Computed values

According to CHGNet 0.3.0 (machine-learned potential), HfNbCN (space group R3m) (+1.5% uniaxial strain along [1-100]) has a volume of 12 Å³/atom.
According to PET-OMat-S+D3(BJ) (machine-learned potential), willemite-II Si3N4 (space group I-43d) (+3% biaxial strain in the (001) plane) has a volume of 10 Å³/atom. Experiment gives unstrained Si3N4 (P63/m) a volume of 10.39 Å³/atom (150 K, diffraction).
According to DFT (PBEsol), Li$_2$BiNbSe$_6$ (space group No. 83) has a volume of 25 Å³/atom.
At the DFT (PBEsol) level, NaSnP (space group No. 186) shows a volume of 25 Å³/atom.
At the SevenNet-l3i5 (machine-learned potential) level, NaMn2InSe4 (space group I-42m) shows a volume of 29 Å³/atom.
According to DFT (PBE), ordered Si$_{0.5}$Ge$_{0.5}$ (space group No. 8) ((010) in-plane biaxial strain of +0.8%) has a volume of 22 Å³/atom.
According to r2SCAN+D3(BJ)-ATM, ordered Si$_{0.5}$Sn$_{0.5}$ (space group No. 25) has a volume of 27 Å³/atom.
According to SevenNet-0+D3(BJ) (machine-learned potential), In$_2$GaAlO$_6$ (space group No. 8) has a volume of 12 Å³/atom.
According to MACE-MPA-0 (machine-learned potential), zinc-blende AlAs (space group F-43m) (-1% uniaxial strain along [111]) has a volume of 23 Å³/atom. Measurements on unstrained AlAs (F-43m) find a volume of 22.67 Å³/atom (diffraction).
According to PET-OMat-S (machine-learned potential), Ag$_2$In (space group No. 194) has a volume of 20 Å³/atom.
At the rev-vdW-DF2 level, GeBiSbS$_4$ (space group No. 160) shows a volume of 24 Å³/atom.
According to PET-OMAD-S (machine-learned potential), ordered GaP$_{0.75}$As$_{0.25}$ (space group No. 38) has a volume of 21 Å³/atom.
At the DFT (PBEsol) level, B3 beryllium selenide (uniaxial strain ∥ [110]: -2%) shows a volume of 17 Å³/atom.
At the GFN1-xTB (tight binding) level, Co$_3$Ni$_5$Si$_8$ (space group No. 6) (uniaxial strain ∥ [001]: -2%) shows a volume of 13 Å³/atom.
At the r2SCAN meta-GGA level, half-Heusler ScNiSb (space group F-43m) shows a volume of 19 Å³/atom.
According to MACE-MPA-0 (machine-learned potential), ZrOTe (space group No. 119) has a volume of 22 Å³/atom.